Computed values

Within PBEsol, YErV2O8 [I-4] (-1.5% biaxial strain in the (001) plane) is found to have a largest atomic spin magnetic moment of 2.873 Bohr magnetons, a strain energy E_s of 4.950 meV/atom and a direction-averaged in-plane stress σ_ip (positive for tension) of -4.418 GPa.

Within PBE+D3(BJ), TaWS₂Se₂ [P6̄m2] (+1.6% uniaxial strain along [11-20]) is found to have a computed bandgap energy of 0.00 eV.

Within rigid-ion Morse (force field), cubic BaSnO₃ (+2% biaxial strain in the (111) plane, other dimensions held) is found to have a strain energy E_s of 12.37 meV/atom and a direction-averaged in-plane stress σ_ip (positive for tension) of 6.730 GPa.

Within PET-OMat-S (machine-learned potential), GeSi₃C₃Sn [Pm] (-0.75% uniaxial strain along [001]) is found to have a cell volume per atom of 14.2 Å^3/atom.

Within PBE+D3(BJ), ordered SnS₀.₅Se₁.₅ [C2/m] (-2% biaxial strain in the (100) plane) is found to have a maximum first-shell bond length around selenium of 2.709 Å and an out-of-plane strain ε_⊥ for the (100) orientation of 1.988 %.

Within PET-OMat-S (machine-learned potential), ZnSCl [P21/m] (remark: doubtful: it includes the strain energy of another functional's geometry) is found to have a ΔE_f of -0.71 eV atom⁻¹.

As measured, unstrained Sr2RuO4 (I4/mmm) has a volume of 13.75 Å³/atom (diffraction). Within PBE, layered perovskite Sr₂RuO₄ [I4/mmm] (+1.6% biaxial strain in the (001) plane) is found to have a cell volume per atom of 14.1 Å^3/atom.

CdGa₂S₄ [Fd3̄m] was studied in LDA, where its ΔE_f equals -0.72 eV atom⁻¹.

Experiment gives In0.8Al0.2P (P63mc) a band gap of 1.8 eV (nanostructure, 300 K, broad cathodoluminescence peak assigned to the shell). Within GLLB-SC, ordered In₀.₈Al₀.₂P [Imm2] (at 6 GPa) is found to have a computed lowest direct band-gap energy E_dir of 2.348 eV.

CdAl₂O₄ [Fd3̄m] (on the lattice of ZnAl2O4) was studied in PBE, where its Poisson's ratio ν_H in the Hill approximation equals 0.399, its isotropic aggregate V_P equals 7.877 km s⁻¹, its transverse wave speed c_T in a polycrystalline solid equals 3.229 km s⁻¹ and its θ_D^el equals 509.0 K.

Within r2SCAN, a 2D form of ordered W₀.₅Mo₀.₅S₂ (remark: doubtful) is found to have a hole effective mass m_h* harmonically averaged over directions of 2.544 m_0.

CdSnS₂ [P4/nmm] was studied in HSEsol, where its computed bandgap energy equals 0.00 eV.

Within WC, Hf₄Ta₃ [Imm2] (at 12 GPa) is found to have a density of states N(E) averaged over approximately E_F ± 0.2 eV of 1.178 states/eV per atom.

Experiment gives GaSb (F-43m) a band gap of 0.7 eV (zincblende, 300 K). Within r2SCAN, zinc-blende GaSb [F-43m] is found to have a computed bandgap energy of 0.38 eV.

Within GLLB-SC, beta-NaS (+3% biaxial strain in the (0001) plane) is found to have an electron band mass of 0.68 m_0.

MnPtAs [F4̄3m] (on the lattice of MnPtSb) was studied in r2SCAN, where its magnetic moment equals 1.40 Bohr magnetons per atom.